DFT results

revPBE predicts that mixed-valence perovskite CsAuBr3 has a V/N of 43.0 Å^3/atom.

optB86b-vdW predicts that rock-salt PbSe in Fm-3m, No. 225 has a zone-centre transverse optical phonon frequency of 50.4 cm⁻¹. In the lab, PbSe (Fm-3m) shows a zone-centre TO phonon of 44 cm⁻¹ (NaCl type, 77 K).

B3LYP predicts that BaFe2Se3 in Pnma, No. 62 has a spin moment per Fe atom of 3.36 μB. In experiments on it, the ordered moment is 2.8 μB (orthorhombic Pnma, powder, for Fe, neutron scattering).

B3LYP predicts that Bi2CdS4 in C2/m has a theoretical minimum vertical gap between the valence and conduction bands of 2.78 eV.